First-principles data

Within HSE06@PBE, α-quartz SiO2 (+2.4% axial strain in the [0001] direction) is found to have a calculated E_gap of 7.61 eV. Experimentally, unstrained SiO2 (quartz, P3121) has a band gap of 9.0 eV (approximate).
BaS3 (space group P-421m, tetragonal) (-3% equibiaxial strain in (110), other strain components zero) was studied in DFT-PBEsol, where its calculated E_gap equals 1.24 eV. Experiment gives BaS3 (P-421m) a band gap of 2.51 eV (nanostructure, diffuse reflectance).
zinc-blende GaP (space group F-43m) was studied in GW (G0W0@PBE), where its calculated E_gap equals 2.06 eV. In the lab, it shows a band gap of 2.26 eV (cubic, 300 K).
Within DFT-PBEsol, δ-TiH2 (2 GPa) is found to have a calculated E_gap of 0.00 eV. In the lab, TiH2 (Fm-3m) at ambient pressure shows a band gap of 0 eV (metallic, no gap).
Within WC, IrCuGa2 (space group P4/mmm) is found to have a calculated E_gap of 0.00 eV.
Within DFT-PBE, YKS2 (space group R-3m, rhombohedral) is found to have a calculated E_gap of 2.35 eV. As measured, YKS2 (R-3m) has an optical gap of 4.01 eV (at room temperature, from photoluminescence excitation spectra, on an Eu-doped single crystal).
Within B3PW91, GaBP2 (space group P-4m2, tetragonal) is found to have a calculated E_gap of 1.53 eV.
Zn3BeSe4 (space group P-43m, cubic) was studied in DFT-PBEsol, where its calculated E_gap equals 1.86 eV.
MgZnSe2 (space group P3m1) (-1.5% biaxial strain in the (0001) plane, other dimensions held) was studied in DFT-PBE, where its calculated E_gap equals 1.77 eV.
Within DFT-PBE, MgO (sheared by +4.5% between the [110] and [001] axes) is found to have a calculated E_gap of 4.31 eV. Experiment gives unstrained MgO (rock-salt, Fm-3m) a band gap of 8.0 eV (approximate value).
In2NSb (space group R3m, rhombohedral) (constrained to the In2NAs lattice) was studied in DFT-r2SCAN, where its calculated E_gap equals 0.00 eV.
Within GW (G0W0@PBEsol), InScN2 (space group P-4m2, tetragonal) (+2.4% [001] uniaxial strain, lateral dimensions fixed) is found to have a calculated E_gap of 2.01 eV.
rock-salt HfC (space group Fm-3m) (+3% uniaxial strain along [001]) was studied in DFT-PBE, where its calculated E_gap equals 0.00 eV.
C54 NbSi2 was studied in DFT-PBE, where its calculated E_gap equals 0.00 eV. When NbSi2 (P6222) is measured, the band gap is 0 eV (a metal, no gap).
rock-salt SrSe (space group Fm-3m, cubic) was studied in DFT-HSE06, where its calculated E_gap equals 3.02 eV. Measurements on it find a band gap of 3.81 eV (NaCl type, single crystal, 2 K, indirect, X conduction band to Gamma valence band).
Within PBE+rVV10L, brucite MgH2O2 (space group P-3m1) (-0.5% uniaxial strain along [11-20]) is found to have a calculated E_gap of 4.30 eV.